CeNa5Se4 (Immm, orthorhombic) by r2SCAN+rVV10 => hole mass (along a) 45 m_e
Rb3Sr2PaTe6 (C2/m) by r2SCAN+rVV10 => mean Bader charge (Rb) 0.78 e, mean Bader charge (Sr) 1.48 e, mean Bader charge (Pa) 1.98 e, mean Bader charge (Te) -1.21 e
Cu8In3Sn (R3m) by r²SCAN => unscreened plasma energy of free electrons 5.67 eV, lowest plasmon 13.36 eV, plasmonic quality −ε1/ε2 at 633 nm 0.74, sunlight absorbed by an opaque piece 25 %, daylight through a 10 nm film 17 %, width of hyperbolic range 0.00 eV
NpMgK2Se4 (P2/m, monoclinic) by r2SCAN+rVV10 => nearest neighbours (Np–Se) 2.79 Å, nearest neighbours (Mg–Se) 2.81 Å, nearest neighbours (K–Se) 3.24 Å
Pd3RhCa2Ge4 (P-4m2, tetragonal) by r²SCAN => states at the Fermi level 0.42 per eV per atom
Bi3Sr5Ba2O2 (I4/mmm, tetragonal) by r2SCAN+rVV10 => field gradient Vzz (Ba) 5.97 ×10²¹ V/m², field gradient's asymmetry (Ba) 0.00, quadrupole coupling size (Ba) 34.0 MHz, highest NQR line (Ba) 17.0 MHz, field gradient Vzz (O) 0.64 ×10²¹ V/m², field gradient's asymmetry (O) 0.00
Rh2CaAs2 (I4/mmm, tetragonal) by r²SCAN => mean Bader basin volume (Ca) 13.5 Å³, mean Bader basin volume (Rh) 18.6 Å³, mean Bader basin volume (As) 19.7 Å³
RuCuSr2O6 (Cm, monoclinic) by r2SCAN shifted to the HSE06 gap => refractive index at 589 nm (along b) 1.96, refractive index at 589 nm (at 6° from c) 2.42, refractive index at 589 nm (nearly perpendicular to the bc plane) 3.54
BiZnMg (C2/m, monoclinic) by r2SCAN+rVV10 => resistivity times mean free path along worst axis 51.3 ×10⁻¹⁶ Ω m²
Rb5Fr2O2Br3 (I4/mmm, tetragonal) by r2SCAN+rVV10 => field gradient Vzz (Fr) -26.2 ×10²¹ V/m², field gradient's asymmetry (Fr) 0.00, field gradient Vzz (O) 0.29 ×10²¹ V/m², field gradient's asymmetry (O) 0.00, quadrupole coupling size (O) 0.178 MHz, highest NQR line (O) 0.053 MHz
RuCuLi2F8 (Cmmm, orthorhombic) by r2SCAN+U => volume 11 Å³ per atom
ZnBa2Sb2 (Cmc2_1, orthorhombic) by r2SCAN+rVV10 => electron density of states mass 0.43 m_e, effective density of conduction states at 300 K 7.2e+18 per cm³, distance to the next conduction band 0.59 eV, hole mass 0.34 m_e, hole density of states mass 0.40 m_e, effective density of valence states at 300 K 6.4e+18 per cm³
Al3Dy2Si2 (C2/m, monoclinic) by r²SCAN => mean Bader charge (Dy) 1.35 e, mean Bader charge (Al) 0.32 e, mean Bader charge (Si) -1.82 e
MnZr4S8 (F-43m) by r²SCAN => states at the Fermi level 0.52 per eV per atom
Cu2BiPrO2S2 (P4mm, tetragonal) by r²SCAN => field gradient Vzz (Bi) -17.6 ×10²¹ V/m², field gradient's asymmetry (Bi) 0.00, quadrupole coupling size (Bi) 179 MHz, highest NQR line (Bi) 29.9 MHz, field gradient Vzz (Cu) -2.28 ×10²¹ V/m², field gradient's asymmetry (Cu) 0.30
Cr4GaNiSe8 (F-43m, cubic) by r²SCAN => nearest neighbours (Ni–Se) 2.36 Å, nearest neighbours (Ga–Se) 2.43 Å, nearest neighbours (Cr–Se) 2.51 Å
MoW2Ta3 (Cmmm, orthorhombic) by r²SCAN => colour CIELAB (L*) 75, colour CIELAB (a*) 4, colour CIELAB (b*) 0.00, colour CIELAB (C*) 4
La2Pt7Al12 (P-6) by r²SCAN => formation energy -1.1 eV per atom
Cu2(SO4)3 (R-3) by r2SCAN shifted to the HSE06 gap => refractive index at 589 nm (across c) 3.09, refractive index at 589 nm (along c) 2.16
Y3Cu4Ga2 (C2/m) by r²SCAN => width of hyperbolic range 0.00 eV, mean interband ε2 from 800 to 2500 nm 45
Ca2SrTe3 (P-3m1, trigonal) by r2SCAN shifted to the HSE06 gap + SOC => refractive index at long wavelengths 2.39, electronic permittivity 5.70, refractive index at 589 nm 2.57, birefringence at long wavelengths 0.002, birefringence at 589 nm 0.003, onset of direct absorption at 1 per μm 3.14 eV
BaAu2F12 (P-43m) by r²SCAN => gap slope with pressure -26.8 meV/GPa, calculated gap slope with log volume 0.56 eV, calculated least direct gap slope with log volume 0.56 eV, hydrostatic bulk modulus 21.0 GPa
SnSe2O6 (Pa-3, cubic) by r²SCAN => r2SCAN gap without the coupling 3.69 eV
Nb2VW (P4/mmm) by r²SCAN => calculated band gap with spin-orbit coupling 0.00 eV
Sn2Rb2O3 (R-3m, rhombohedral) by r2SCAN shifted to the HSE06 gap => refractive index at long wavelengths 2.09, electronic permittivity 4.36, refractive index at 589 nm 2.31, birefringence at long wavelengths 0.141, birefringence at 589 nm 0.253, onset of direct absorption at 1 per μm 1.76 eV
SnCu8S8 (P-4m2, tetragonal) by r²SCAN => volume 18 Å³ per atom
Pa4SrO10 (I4/mmm, tetragonal) by r²SCAN => reflectance (450 nm) 14 %, reflectance (550 nm) 10 %, reflectance (633 nm) 10 %, reflectance (650 nm) 9 %
TiSrO3 (R-3, rhombohedral) by HSE => calculated least direct gap 5.42 eV, calculated band gap with spin-orbit coupling 5.40 eV [experiment: TiSrO3 (perovskite): band gap = 3.2 eV (indirect, approximate); TiSrO3 (perovskite, Pm-3m): smallest direct gap = 3.75 eV (ellipsometry)]
cupromolybdite (Mo2Cu3O9) by r2SCAN+U => volume 14 Å³ per atom [experiment: volume = 13.74 Å³/atom (diffraction)]
Hg2In3TiCl6 (C2/m) by r2SCAN+U+rVV10 => sizes of spin moments (with spin-orbit coupling, Ti) 0.85 μB, net spin moment (with spin-orbit coupling) 1.00 μB per formula unit
Gd3Pd6Sb5 (Pmmn) by r²SCAN => electrons per atom (filled shells, Gd 5d) 2.1, band centre from the Fermi level (filled shells, Gd 5d) -2.59 eV, electrons per atom (filled shells, Gd 4f) 7.1, band centre from the Fermi level (filled shells, Gd 4f) -5.85 eV, electrons per atom (filled shells, Pd 4d) 9.4, band centre from the Fermi level (filled shells, Pd 4d) -3.31 eV
Pt2Pd2Fe (I4/mmm, tetragonal) by r²SCAN => net magnetic moment 0.0 μB per atom